DyMg3 (Fm-3m): calculated and measured properties

Volume: calculated: r2SCAN+rVV10 24.02 Å³/atom; r2SCAN 24.21 Å³/atom; PBE 24.47 Å³/atom | expt.: 24.27 Å³/atom (diffraction); 23.99 Å³/atom (diffraction)